First-principles data

Compound, Space group, System, Theory, Remark, Magnetic moment per atom [μB per atom], expt.
Co4 Fe2 Ni1, -, "(100) slab, about 10 Å thick (on the ordered crystal's own axes)", DFT-PBEsol, -, 1.79, -
Fe3Co, Immm, "(010) surface, 5.9 Å film", DFT (r2SCAN), -, 2.54, -
CoFe, -, "(010) film, about 10 Å thick ({110} on the underlying cubic axes), with Ti for the outermost Fe", DFT (LDA), -, 1.23, -
L10 NiFe, -, -, RPBE, -, 1.63, "Fe0.5Ni0.5 (alloy, Fm-3m): saturation moment per atom = 1.69 μB (experimental value quoted from Swartzendruber et al.)"
FeNiB, Ima2, "(010) surface, 5.0 Å film", DFT (LDA), -, 0.81, -
Co1 Pd1, P-3m1, "(10-10) surface, 9.1 Å film", DFT (LDA), -, 1.03, -
Co3 Si1, P63/mmc, "(0001) surface, 7.9 Å film", DFT (LDA), -, 0.79, -
Sc1 Si4 V1, -, "(110) slab, about 8 Å thick (on the ordered crystal's own axes), with Y for the outermost Sc", DFT (r2SCAN), "doubtful: the cells may differ in a second way, such as a distortion that only some of them made, so their differences needn't come from the stated change", 0.22, -
NiCu, Pm-3m, -, DFT-PBE, -, 0.05, -
Cr1 I1 P1, R3m, -, rev-vdW-DF2, -, 0.67, -
Hf1 Se4 V1, C2/m, "free-standing 2D crystal, 1 layer", rev-vdW-DF2, -, 0.19, -
beta-FeB, Pnma, "(001) surface, 7.9 Å film", DFT-PBE, -, 0.83, -
orthorhombic CrVO4, -, "(110) surface, 9.2 Å film", DFT-PBEsol, -, 0.50, -
Cr1 Na1 Se2, -, "(11-20) slab, about 8 Å thick (on the ordered crystal's own axes), with Hg for the outermost Na", DFT-PBE, -, 0.62, -
marcasite-type CrSb2, -, "(010) surface, 13.8 Å film", DFT-PBEsol, not the ground state, 0.94, -
GdO, F-43m, "(110) surface, 7.6 Å film", DFT (r2SCAN), not the ground state, 3.51, -